DFT results

Cu₂ZnO₄ (space group #141), -1% biaxial strain in the (110) plane; PBE; a-axis length: 5.496 Å; lattice constant c: 10.71 Å; calculated density: 5.269 g/cc; average nearest-neighbor distance ⟨d_NN⟩: 1.880 Å; minimum distance from Cu to its nearest neighbors: 1.863 Å; longest Cu bond length in the first coordination shell: 1.865 Å
LaAg₂ (space group #191); PBEsol; V/N: 23 Å^3/atom
TiVO₄ (space group #65), +0.5% uniaxial strain along [001]; PW91; magnetic moment per atom: 0.2 μB/atom
Th2Zn (space group I4/mcm); PET-OMat-S (machine-learned potential); second-order elastic constant C44: 25.52 GPa; VRH Poisson's ratio: 0.332; longitudinal acoustic velocity (polycrystalline average): 3.059 km s⁻¹; S-wave velocity of the polycrystalline material: 1.533 km s⁻¹; θ_D from elastic constants: 170.3 K
Re₂Se₃S, two-dimensional (2D) nanosheet, on the lattice of Ta2Se3S; revPBE; magnetic moment per atom: 0.1 μB/atom
BaHfPt₂ (space group #38); vdW-DF-C09 (remark: doubtful: it relaxed to a cell whose proportions differ from the given one's by over 8%); V/N: 24 Å^3/atom
ZnLa2O4 (space group I4/mmm); PBEsol; formation energy from the elements: -2.9 eV atom⁻¹
NbWS₂Se₂ (space group #156); LDA; electronic DOS in a window of about ±0.2 eV centered on the Fermi energy: 0.467 states/eV per atom
chalcopyrite CuInSe₂, -1.5% biaxial strain in the (001) plane; PET-OMat-S+D3(BJ) (machine-learned potential) (remark: without LO-TO splitting); highest optical phonon frequency at Γ: 218 1/cm; vs observed: unstrained CuInSe2 (I-42d): highest zone-centre phonon 212 cm⁻¹ (unpolarised far-infrared reflectivity)
BaSrCoNiO₅ (space group #47), at 2 GPa; LDA; electronic DOS in a window of about ±0.2 eV centered on the Fermi energy: 0.761 states/eV per atom; DOS spin polarization near E_F: -74.43 %; highest spin magnetic moment among all atomic sites: 1.923 Bohr magnetons
WCrO₆ (space group #123), -2% biaxial strain in the (001) plane; PBE; direction-averaged in-plane stress σ_ip (positive for tension): -12.80 GPa
LiAgO (space group #216); MACE-MPA-0 (machine-learned potential); V/N: 14 Å^3/atom
Ta₃SbO₁₀ (space group #6), +1.6% uniaxial strain along [100], other dimensions held; PBEsol; computed minimum direct band gap: 2.252 eV
La2YTaO7 (space group Cmmm), at 2.5 GPa; SCAN; V/N: 14 Å^3/atom
breithauptite (NiSb); LAK (remark: doubtful: it includes the strain energy of another functional's geometry); formation energy from the elements: -0.1 eV atom⁻¹; vs observed: formation enthalpy -20 kcal/mol (298 K)
ilmenite ZnSnO₃; PBEsol; computed minimum direct band gap: 1.515 eV; vs observed: optical gap 3.7 eV (at an unstated temperature, by optical absorption)